Within MACE-MPA-0 (machine-learned potential), PdPtNi2O4 (C2/m) is found to have a shear modulus (Hill average) of 47.94 GPa, a Young's modulus (Hill average) of 128.3 GPa, a Poisson's ratio (Hill average) of 0.339, a longitudinal speed of sound in a polycrystal of 4.694 km/s, a transverse speed of sound in a polycrystal of 2.319 km/s and an elastic Debye temperature of 345.9 K. Within GGA-PBEsol, kappa-AlCo3C (Pm-3m) is found to have a shear modulus (Hill average) of 127.2 GPa, a Young's modulus (Hill average) of 327.4 GPa, an elastic constant C11 of 503.8 GPa, an elastic constant C12 of 133.1 GPa, an elastic constant C44 of 98.44 GPa and a Poisson's ratio (Hill average) of 0.287. Within MACE-MPA-0 (machine-learned potential), orthorhombic Ca2ZnO3 (No. 71) is found to have a shear modulus (Hill average) of 41.32 GPa and a Young's modulus (Hill average) of 110.9 GPa. cubic CdAg6Cl8 (No. 225) was studied in GFN1-xTB (tight binding), where its shear modulus (Hill average) equals 11.82 GPa, its Young's modulus (Hill average) equals 33.11 GPa, its elastic constant C11 equals 91.43 GPa, its elastic constant C12 equals 37.47 GPa and its elastic constant C44 equals 6.29 GPa. Within PET-OMAD-S (machine-learned potential), perovskite BaZrS3 (No. 62) is found to have a shear modulus (Hill average) of 29.58 GPa, a Young's modulus (Hill average) of 74.57 GPa, a Poisson's ratio (Hill average) of 0.260, a longitudinal speed of sound in a polycrystal of 4.477 km/s, a transverse speed of sound in a polycrystal of 2.548 km/s and an elastic Debye temperature of 293.7 K. In experiments on it, the Young's modulus is 84.2 GPa (single crystal, nanoindentation). Within PET-OMAD-S+D3(BJ) (machine-learned potential), zinc-blende CdSe (F-43m) is found to have a shear modulus (Hill average) of 13.49 GPa, a Young's modulus (Hill average) of 37.47 GPa, an elastic constant C11 of 65.93 GPa, an elastic constant C12 of 51.47 GPa and an elastic constant C44 of 20.45 GPa. In the lab, CdSe (F-43m) shows a Young's modulus of 53 GPa (film, on GaSb (211)B substrate, nanoindentation). In the lab, CdSe (P63mc) shows a shear modulus of 15.29 GPa (polycrystal, 295 K, from pulse-echo speeds of sound). VTa2CN2 (P3m1) was studied in PET-MAD-S 1.6 (machine-learned potential), where its shear modulus (Hill average) equals 211.0 GPa, its Young's modulus (Hill average) equals 506.7 GPa, its elastic constant C11 equals 561.0 GPa, its elastic constant C12 equals 126.9 GPa, its elastic constant C13 equals 108.2 GPa and its elastic constant C33 equals 746.8 GPa. Within GFN1-xTB (tight binding), HfV3C4 (C2/m) is found to have a shear modulus (Hill average) of 106.3 GPa, a Young's modulus (Hill average) of 272.7 GPa, a Poisson's ratio (Hill average) of 0.283, a longitudinal speed of sound in a polycrystal of 6.450 km/s, a transverse speed of sound in a polycrystal of 3.549 km/s and an elastic Debye temperature of 559.4 K. orthorhombic HfNb3CN3 (No. 38) was studied in PET-OMat-S (machine-learned potential), where its shear modulus (Hill average) equals 130.3 GPa and its Young's modulus (Hill average) equals 334.9 GPa. Within r²SCAN, rhombohedral RbO3Cl (No. 160) is found to have a shear modulus (Hill average) of 11.47 GPa, a Young's modulus (Hill average) of 28.93 GPa, an elastic constant C11 of 41.59 GPa, an elastic constant C12 of 13.80 GPa and an elastic constant C13 of 14.65 GPa. Within PET-MAD-S 1.6 (machine-learned potential), hexagonal NaGa3Al (No. 191) is found to have a shear modulus (Hill average) of 11.39 GPa, a Young's modulus (Hill average) of 31.55 GPa, an elastic constant C11 of 61.31 GPa, an elastic constant C12 of 27.17 GPa, an elastic constant C13 of 43.11 GPa and an elastic constant C33 of 76.55 GPa. Within MACE-MPA-0+D3(BJ) (machine-learned potential), MgZn6O7 (C2/m) is found to have a shear modulus (Hill average) of 75.91 GPa, a Young's modulus (Hill average) of 200.7 GPa, a Poisson's ratio (Hill average) of 0.322, a longitudinal speed of sound in a polycrystal of 6.750 km/s, a transverse speed of sound in a polycrystal of 3.458 km/s and an elastic Debye temperature of 537.5 K. Within SevenNet-0 (machine-learned potential), Hf2CN (P4/mmm) is found to have a shear modulus (Hill average) of 129.8 GPa, a Young's modulus (Hill average) of 333.0 GPa, an elastic constant C11 of 413.4 GPa, an elastic constant C12 of 207.5 GPa, an elastic constant C13 of 137.6 GPa and an elastic constant C33 of 510.2 GPa. orthorhombic V2NbMoO8 (No. 65) was studied in PET-OMat-S (machine-learned potential) (remark: doubtful: it relaxed to a cell whose proportions differ from the given one's by over 8%), where its shear modulus (Hill average) equals 78.95 GPa and its Young's modulus (Hill average) equals 208.5 GPa. Within PET-OMat-S (machine-learned potential), orthorhombic HfCrN2 (No. 44) is found to have a shear modulus (Hill average) of 129.4 GPa, a Young's modulus (Hill average) of 327.5 GPa, a Poisson's ratio (Hill average) of 0.265, a longitudinal speed of sound in a polycrystal of 6.307 km/s, a transverse speed of sound in a polycrystal of 3.565 km/s and an elastic Debye temperature of 538.4 K. cubic SnO (No. 225) was studied in GGA-PBE, where its shear modulus (Hill average) equals 23.96 GPa, its Young's modulus (Hill average) equals 66.19 GPa, its elastic constant C11 equals 141.2 GPa, its elastic constant C12 equals 68.38 GPa, its elastic constant C44 equals 17.99 GPa and its Poisson's ratio (Hill average) equals 0.381.